According to r²SCAN, the (31-3) surface of MgZn3O4 (Cm) has a surface formation energy of 1.3 J/m2.
According to r²SCAN, Lu3Ni6Si2 (Im-3m) has a bulk modulus B_0 of 140 GPa.
According to r²SCAN, Mg4PdPt (I422) has a formation enthalpy of -0.6 eV per atom.
According to a photovoltaic cell's simulation (drift-diffusion, with HSE06's gap and AMSET on r²SCAN's bands), Ag3SbTe3 (R-3) has a solar-to-electric conversion efficiency of 6.01 %, a FF (solar illumination) of 57 %, a short-circuit current per unit incident power under solar illumination of 422 mA/W and an open-circuit voltage under solar illumination of 0.25 V.
According to r²SCAN, half-Heusler VFeSb (1 1 1) has a surface formation energy of 1.6 J/m2.
At the r²SCAN+rVV10 level, Th3Sn2N2 (0 0 1) (C2/m) shows an electron work function of 4.2 eV.
At the the RPA on the volume (on r²SCAN's orbitals) level, Th3OsC3 (P4/mmm) shows a RPA atomic volume of 18.65 Å³ per atom.
At the r²SCAN level, Zn2In2O5 (R3m) shows a bulk modulus B_0 of 154 GPa.
At the PBEsol+DMFT at 600 K with a fixed double counting level, NdNiRu (Imma) (remark: 4f levels left out) shows a minimum of the magnetic-ion character at the VBM and at the CBM (DMFT, 0 if gapless or if the gap is set by a wide band) of 0.00 %.
According to r²SCAN, YCo6Ga6 (Immm) has a density of 8.00 g/cm3, an energy above the convex hull of competing phases of -16 meV atom⁻¹, an E_coh per atom of 4.12 eV per atom and a D(E_F) of 0.48 per eV per atom.
At the r²SCAN level, pyrochlore Lu2Mn2O7 shows a magnetic moment of 0.5 Bohr magnetons per atom. In experiments on Lu2Mn2O7 (Fd-3m), the saturation moment per atom is 0.4727 μB (powder, 5 K, magnetization versus field).
According to r²SCAN, Nd2LuOs2 (Immm) has a shear modulus G of 28 GPa and a Young's modulus of elasticity of 76 GPa.
At the r²SCAN, with a core hole level, Ca6ZrSe8 (Fm-3m) (element: Se) shows an average Se 3d5/2 binding energy (core-hole method) of 52.70 eV and a ΔE_B of Se 3d5/2 (max − min over sites) of 0.10 eV.
At the r²SCAN level, Fe5Co4Ge (C2/m) shows a cell volume per atom of 12 Å³ per atom.
At the r²SCAN level, ordered MgTe0.75Se0.25 (P-4m2) shows a magnetic moment of 0.0 Bohr magnetons per atom.
According to r²SCAN, inverse Heusler Fe2CoGa (3 1 1) has a surface formation energy of 2.0 J/m2.